{"compound": "Cu2CdGeTe4", "space_group": "I-4, no. 82", "system": "-4.5% biaxial strain parallel to (001)", "method": "HSE06", "computed smallest direct gap [eV]": 0.431}
{"compound": "Ti4NbMoNi2", "space_group": "P4/mmm", "method": "r2SCAN", "elastic constant C33 [GPa]": 248.0, "elastic constant C44 [GPa]": 50.78, "Poisson's ratio (Hill average)": 0.359, "longitudinal speed of sound in a polycrystal [km/s]": 5.722, "transverse speed of sound in a polycrystal [km/s]": 2.685, "elastic Debye temperature [K]": 365.6}
{"compound": "C6H14N4O4Te2", "space_group": "P-1", "method": "HSE06+D3(BJ)", "computed band gap [eV]": 2.6}
{"compound": "YAuO2", "space_group": "P6_3/mmc, no. 194", "system": "+0.5% biaxial strain parallel to (0001)", "method": "HSE06@PBE", "computed band gap [eV]": 3.4}
{"compound": "alpha-NiMoO4", "space_group": "C2/m, no. 12", "method": "BLYP", "largest spin moment on one atom [μB]": 1.533, "measured": "ordered moment 1.45 μB (for Ni, 1.5 K, neutron powder diffraction)"}
{"compound": "MgZn2Cl6", "space_group": "C2/m, no. 12", "system": "-1.5% biaxial strain parallel to (001)", "method": "r2SCAN+rVV10", "remark": "doubtful", "hole mass (harmonic mean over directions) [m_e]": 1.107}
{"compound": "3R-GaSe", "system": "+0.8% [1-100] uniaxial strain", "method": "LDA", "energy relative to the unstrained cell [meV/atom]": 0.416, "uniaxial stress, positive in tension [GPa]": 0.687}
{"compound": "Pt3ZrTeSe7", "space_group": "P3m1, no. 156", "system": "+3% [11-20] uniaxial strain", "method": "HSE06+D3(BJ)", "density of states within about 0.4 eV of the Fermi level [states/eV per atom]": 0.177}
{"compound": "Cs3SF", "space_group": "Pm-3m", "method": "HSE06", "volume [Å³ per atom]": 37}
{"compound": "6R-TaSe2", "system": "4.5 GPa", "method": "r2SCAN+D3(BJ)", "volume [Å³ per atom]": 20, "measured": "TaSe2 (P63/mmc) at ambient pressure: volume 21.67 Å³/atom (diffraction)"}
{"compound": "Ca2SnO4", "space_group": "Pbam, no. 55", "system": "-1.5% biaxial strain parallel to (010)", "method": "PBEsol+D3(BJ)", "mean electron effective mass [electron masses]": 0.37}
{"compound": "C6Al2Cl10N2S4", "space_group": "P-1, no. 2", "system": "1.5 GPa", "method": "HSE06+D3", "remark": "doubtful", "mean electron effective mass [electron masses]": 2.20}
{"compound": "C18H10Cl2O2S2", "space_group": "P-1, no. 2", "system": "3 GPa", "method": "rVV10", "remark": "doubtful", "mean electron effective mass [electron masses]": 4.42}
{"compound": "TiMo2SnS8", "space_group": "P2/m, no. 10", "system": "4 GPa", "method": "GFN1-xTB (tight binding)", "volume [Å³ per atom]": 16}
{"compound": "Rb4HfO4", "space_group": "I-42m, no. 121", "method": "r2SCAN", "mean electron effective mass [electron masses]": 0.55}
{"compound": "TiAu4", "space_group": "I4/m, no. 87", "method": "HSE06", "volume [Å³ per atom]": 17}